Simulation summary

Ga2TeSe (R3m), sheet, 1 layer; PBE+D3(BJ) (remark: doubtful); electron affinity: 3.81 eV
(010) ordered Sc0.5Al0.5N surface (Pmmn), 8.7 Å film; PBEsol; electron affinity: 3.00 eV
(100) tetragonal hafnium dioxide surface, 8.9 Å film; HSE06@PBE; electron affinity: 1.39 eV; vs experimental value: HfO2 (phase not stated): electron affinity = 2.7 eV
Sn4TeS3Se4 (P3m1), atomically thin sheet, 1 layer; PBE+D3(BJ); electron affinity: 5.24 eV
ZnAs (zinc monoarsenide) (Pbca), (100) facet, 8.6 Å film; PBEsol+U; electron affinity: 4.27 eV
(010) In2AlGaP4 surface (Cm), 6.1 Å film; PBE0@PBE; electron affinity: 4.23 eV
ordered Sb2Se1.5Te1.5, bismuth-on-tellurium substitution (BiTe) (site 2 of 3) in a sheet, 8.33% Bi; HSE06 (remark: doubtful); electron affinity: 4.96 eV
MoWSe4 (C2/m), sheet, 2 layers; HSE06@PBE; electron affinity: 3.49 eV
CaBr2 (calcium dibromide), (001) slab, about 11 Å thick, with Sr for the outermost Ca; HSE06; electron affinity: 1.67 eV
(11-20) w-boron nitride surface (P63mc), 10.2 Å film; PBE; electron affinity: 2.68 eV; vs experimental value: BN (cubic, F-43m): electron affinity = -0.3 eV
zinc-blende GaAs (F-43m), (110) surface, 10.1 Å film; WC; electron affinity: 4.21 eV; vs experimental value: electron affinity = 4.07 eV (single crystal, (110) face, photoelectric threshold minus gap)
3R-MoSe2 (R3m), sheet, 5 layers; LDA (remark: doubtful); electron affinity: 4.26 eV
(11-20) Ag2GaAlO4 surface (P-3m1), 6.0 Å film; PBE; electron affinity: 4.40 eV
MoSeTe (P63mc), atomically thin sheet, 1 layer; MS2 (remark: doubtful); electron affinity: 4.34 eV
(001) Hg3O2Cl2 surface (P21/c), 9.6 Å film; PBE (remark: doubtful: the cells may differ in a second way, such as a distortion that only some of them made, so their differences needn't come from the stated change); electron affinity: 5.25 eV
Sb2S3 (R-3m), sheet, 3 layers; rev-vdW-DF2; electron affinity: 5.40 eV
InSb (indium monoantimonide), (10-10) slab, about 12 Å thick, with Bi for the outermost Sb; r2SCAN; electron affinity: 3.64 eV
(100) ordered Si0.5Sn0.5 surface (Imm2), 6.3 Å film, hydrogen-capped; LDA; electron affinity: 3.28 eV
Bi2Sb2Se3Te3 (Cm), atomically thin sheet, 1 layer; PBE+D3 (remark: doubtful); electron affinity: 4.80 eV
(11-20) Ga2AlAsSb2 surface (P3m1), 6.4 Å film; PBEsol; electron affinity: 4.82 eV
(0001) Na3As-type trisodium antimonide surface, 19.1 Å film; PBE; electron affinity: 2.36 eV; vs experimental value: Na3Sb (hexagonal, P63/mmc): electron affinity = 2.5 eV (n-type)
(11-20) Mg2AsI surface (R3m), 8.9 Å film; PBE+D3; electron affinity: 3.80 eV
ordered GeAs0.5P0.5, atomically thin sheet; r2SCAN; electron affinity: 3.90 eV
BiSbSe2Te (R3m), sheet, 3 layers; LDA; electron affinity: 4.93 eV
clausthalite (lead monoselenide), (001) facet, 9.3 Å film; PBE; electron affinity: 3.72 eV; vs experimental value: PbSe (Fm-3m): electron affinity = 4.2 eV
(11-20) ordered In0.5Ga0.5As surface (P3m1), 6.3 Å film; PBE; electron affinity: 4.33 eV
(110) beta-thorium chloride surface, 9.0 Å film; HSEsol (remark: doubtful: the k-points may have missed a band edge, or a crossing of bands); electron affinity: 3.81 eV
NaBiS2 (sodium bismuth disulfide) (Fdd2), (010) facet, 5.8 Å film; PBEsol; electron affinity: 3.98 eV
WS2 (tungsten(IV) sulfide) (P63/mmc), atomically thin sheet, 1 layer; r2SCAN; electron affinity: 3.80 eV; vs experimental value: WS2 (R3m): electron affinity = 3.62 eV (film, 1 layer, inverse photoemission with UPS)
InScO3 (C2/m), (100) surface, 11.6 Å film; vdW-DF-C09; electron affinity: 4.19 eV
(100) ordered CdSe0.5Te0.5 surface (Pmn21), 8.9 Å film; r2SCAN; electron affinity: 3.88 eV
InS (indium(II) sulfide) (P63/mmc), atomically thin sheet, 2 layers; PBEsol; electron affinity: 4.75 eV